Task: estimate the MACE-MPA-0 (machine-learned potential) result for Rb2MnCl4 [I4/mmm].
Answer: formation enthalpy -1.7 eV per atom

Q: What does rMS-RPBEl give for TaPt2S3Se3 [P3m1] (-2.4% uniaxial strain along [1-100])?
A: The near-Fermi-level density of states (DOS, window half-width ≈ 0.2 eV) is 0.223 states/eV per atom.

Q: What does MACE-MPA-0+D3(BJ) (machine-learned potential) give for In2Ga5Sb7 [R3m]?
A: The lowest optical phonon frequency at Γ (imaginary shown as negative) is 21.35 cm⁻¹.

Task: estimate the DD-RSH-CAM result for ordered Y2Si1.5Ge0.5O7 [Pm].
Answer: computed band gap 8.5 eV

Task: estimate the DFT (PBEsol) result for TaHfInC [P-3m1].
Answer: near-Fermi-level density of states (DOS, window half-width ≈ 0.2 eV) 0.267 states/eV per atom, G_Hill 109.4 GPa, Hill-averaged Young's modulus 268.5 GPa, elastic modulus C11 317.1 GPa, elastic modulus C12 81.46 GPa and elastic modulus C13 99.02 GPa

Q: What does r2SCAN meta-GGA give for MgZnGeSe4 [I-4] (in the ZnCdGeSe4 lattice)?
A: The average nearest-neighbor distance ⟨dNN⟩ is 2.418 Å and the average distance from the Mg site to its 4 nearest neighbors is 2.597 Å.

Q: What does HSE06+D3(BJ) give for 3R-TaS2 (uniaxial [0001] strain of -1%)?
A: The computed band gap is 0.0 eV.

Q: What does PBEsol+DMFT give for SrCr2C2 [I4/mmm] (+0.5% (001) biaxial strain)?
A: The largest paramagnetic-state d-shell local moment at long times is 0.552 μ_B, the largest equal-time local magnetic moment of any d shell is 1.958 μ_B and the mass enhancement factor is 1.479.

Task: estimate the MS1 result for GaAl2BN4 [I-4] (at 2 GPa).
Answer: volume 9 Å³/atom

Q: What does HSE06 hybrid DFT give for VRh3 [Pm-3m] (+1.2% uniaxial strain along [001]) (remark: without LO-TO splitting)?
A: The ω_max(Γ) is 247 cm⁻¹.

Task: estimate the r2SCAN meta-GGA result for cristobalite-type GeO2 [P41212].
Answer: cell parameter a 4.983 Å, lattice parameter c 7.114 Å, ρ 3.935 g/cc, average nearest-neighbor distance ⟨dNN⟩ 1.744 Å, shortest Ge nearest-neighbour distance 1.744 Å and longest Ge–neighbour distance in the first coordination sphere 1.746 Å
In experiments on GeO2 (P41212), a = 4.99, c = 7.06 Å (α-cristobalite type). In experiments on GeO2 (tetragonal, P42/mnm), the density is 6.24 g/cm³.

Q: What does DFT (PBEsol) give for MgZr2Al [P4/mmm]?
A: The formation enthalpy is -0.2 eV per atom.

Task: estimate the MEAM (force field) result for 15R-SiC [R3m] (at 10 GPa).
Answer: volume 10 Å³/atom
In experiments on SiC (P3m1) at ambient pressure, the volume is 10.34 Å³/atom (diffraction).

Q: What does r2SCAN+D3(BJ) give for RbLiZnSe2 [I-4m2]?
A: The computed band gap is 2.6 eV.

Task: estimate the DFT (PBEsol) result for Ba3Hf2SnO9 [P-3m1] (remark: without LO-TO splitting).
Answer: ω_max(Γ) 791 cm⁻¹

Q: What does N12-SX give for K2HfH6 [P-62m] (biaxially strained by +1.5% in the (0001) plane, cell otherwise fixed)?
A: The computed band gap is 5.0 eV.